When MnTe [Cmc21] is calculated with PBEsol, the computed VBM–CBM gap is 1.13 eV. As measured, MnTe (P63/mmc) has a band gap of 1.3 eV (roughly, an indirect gap, at liquid-helium temperature, on a bulk sample).

We ran PET-MAD-S 1.6 (machine-learned potential) on Ag4Cu5SbSn2 [Cm] (remark: doubtful: it relaxed to a cell whose proportions differ from the given one's by over 8%) and found that its bulk modulus B is 98 GPa.

We ran SevenNet-l3i5 (machine-learned potential) on K2PbSnO3 [C2] (remark: without LO-TO splitting) and found that its top zone-centre optical mode is 525 cm⁻¹.

We ran AM05 on NZr [P63/mmc] (+1% uniaxial strain along [0001], other dimensions held) and found that its density of electronic states g(E) within roughly 0.2 eV on either side of the Fermi level is 0.275 states/eV per atom.

When CoGe4Ni2Ru [Pm] is calculated with r2SCAN (remark: doubtful: it includes the strain energy of another functional's geometry), the E_f is -0.22 eV atom⁻¹.

When ordered Ta0.75Nb0.25C [Pmmm] is calculated with PBE, the E_f is -0.64 eV atom⁻¹.

We ran PBE on ordered HgTe0.5S0.5 [R-3m] and found that its density of electronic states g(E) within roughly 0.2 eV on either side of the Fermi level is 0.562 states/eV per atom and its mean magnitude of the group velocity on the Fermi surface is 5.444 10⁵ m/s.

We ran r2SCAN on LaO6V2Y [P-3m1] (spins ferromagnetic) and found that its net spin moment is 0.40 μB/atom.

We ran LDA on GeN4Sn2 [I-42d] (at 8 GPa) and found that its volume per atom is 12.0 Å³ per atom.

We ran PET-MAD-S 1.6 (machine-learned potential) on Al3AsPSb [P3m1] (at 8 GPa) and found that its volume per atom is 21.8 Å³ per atom.

When R8 Si [R-3] (+1% biaxial strain in the (0001) plane) is calculated with PBEsol, the strain energy is 2.142 meV atom⁻¹ and the average in-plane normal stress (+ tensile, − compressive) is 1.977 GPa.

When MgTe3Zn2 [Imm2] is calculated with PBE, the computed VBM–CBM gap is 1.62 eV.

When Cr2La4O12Ti [R-3] is calculated with r2SCAN, the net spin moment is 0.00 μB/atom.

We ran vdW-DF-C09 on Ca2MgH4P2O10 [P-1] (+2% biaxial strain in the (001) plane, other dimensions held) and found that its CBM effective mass is 0.46 mₑ.

When B2Ga2InP5 [I-4m2] (+1% biaxial strain in the (001) plane, other dimensions held) is calculated with PET-OMAD-S (machine-learned potential), the strain energy is 2.368 meV atom⁻¹ and the average in-plane normal stress (+ tensile, − compressive) is 2.165 GPa.

We ran GFN1-xTB (tight binding) on SnSi7C8 [Cm] and found that its CBM effective mass is 0.60 mₑ.